Simulation summary

With r²SCAN, we obtain for BaZnSbF (P4/nmm) an a-axis length of 4.479 Å and a c-axis length of 9.621 Å. In the lab, it shows a = 4.438 Å (powder). Calculations on Hf at the Zr position (Hf(Zr)) in tetragonal ZrO2 (1-in-8 replacement) with PBE yield an a-axis length of 3.619 Å, a c-axis length of 5.274 Å, a doped-site bond distance d_avg, averaged over the 4 nearest neighbours of 2.062 Å and a relative change in volume per atom of -0.361 %. With PBEsol, we obtain for Nb at the Re position (Nb(Re)) (next to 3 As, 3 Re and 3 S) in Re4As6S3 (R3m, no. 160) (1-in-8 replacement) an a-axis length of 7.020 Å, a c-axis length of 17.14 Å, a doped-site bond distance d_avg, averaged over the 9 nearest neighbours of 2.630 Å and a relative change in volume per atom of 1.570 %. With PBE+D3(BJ), we obtain for MoW3Se8 (Pmm2, no. 25) an a-axis length of 3.277 Å, a lattice constant b of 12.76 Å and a c-axis length of 5.677 Å. With PBE, we obtain for stannite-type SnZnCu2S4 an a-axis length of 5.463 Å and a c-axis length of 10.95 Å. Experiment gives it a = 5.427, c = 10.848 Å (kesterite, powder, X-ray diffraction). With r²SCAN, we obtain for Ga at the Cd position (Ga(Cd)) in hexagonal CdTe (Ga doping level: 12.5%) an a-axis length of 4.644 Å, a c-axis length of 7.541 Å, a doped-site bond distance d_avg, averaged over the 4 nearest neighbours of 2.804 Å and a relative change in volume per atom of -0.248 %. With PBEsol, we obtain for B substituting for Si (site 5 of 6) in SiGe (P3m1) (4.17% B) an a-axis length of 3.908 Å, a c-axis length of 19.11 Å, a doped-site bond distance d_avg, averaged over the 4 nearest neighbours of 2.132 Å and a relative change in volume per atom of -1.762 %. With PBE, we obtain for a sheet of PbFI (+1.5% in-plane biaxial strain) an a-axis length of 4.279 Å and a vertical distance between the top and bottom atoms of 6.122 Å. With PBEsol, we obtain for Al5N2P2As (R3m, no. 160) an a-axis length of 3.569 Å and a c-axis length of 44.87 Å. Calculations on Te substituting for S in NbPbS2 (P63/mmc) (1 in 16) with r²SCAN yield an a-axis length of 3.394 Å, a c-axis length of 18.04 Å, a doped-site bond distance d_avg, averaged over the 3 nearest neighbours of 2.747 Å and a relative change in volume per atom of 2.025 %. Calculations on PdFeZrSi2 (I-4m2, no. 119) with PBE yield an a-axis length of 3.860 Å and a c-axis length of 9.966 Å. With PBEsol, we obtain for Sb at the P position (Sb(P)) in Ga4As3P (P-43m, no. 215) (1-in-4 replacement) an a-axis length of 5.645 Å, a doped-site bond distance d_avg, averaged over the 4 nearest neighbours of 2.598 Å and a relative change in volume per atom of 2.208 %. With r2SCAN+D3(BJ), we obtain for TiPtSe2Te2 (P-3m1) an a-axis length of 3.811 Å and a c-axis length of 11.52 Å. With PBEsol, we obtain for Se at the I position (Se(I)) in PtCs2IBr3 (Amm2, no. 38) (1-in-4 replacement) an a-axis length of 4.904 Å, a lattice constant b of 11.24 Å, a c-axis length of 10.69 Å, an average distance from the impurity site to its closest neighbour of 2.342 Å and a relative change in volume per atom of -0.415 %. With PBE+D3(BJ), we obtain for Hg2OI (C2/c, no. 15) an a-axis length of 17.97 Å, a lattice constant b of 7.071 Å, a c-axis length of 6.658 Å, a crystallographic density D_x of 8.712 g/cc, a ⟨d_NN⟩ of 2.392 Å and an angle β between the conventional lattice vectors a and c of 101.2 degrees. As measured, Hg2OI (C2/c) has a = 17.603, b = 6.981, c = 6.701 Å (crystal structure determination, on the paper's own axes). Calculations on Zn substituting for Al in AlN (F-43m) (12.5% Zn) with PBE yield an a-axis length of 4.430 Å, a doped-site bond distance d_avg, averaged over the 4 nearest neighbours of 2.011 Å and a relative change in volume per atom of 1.972 %.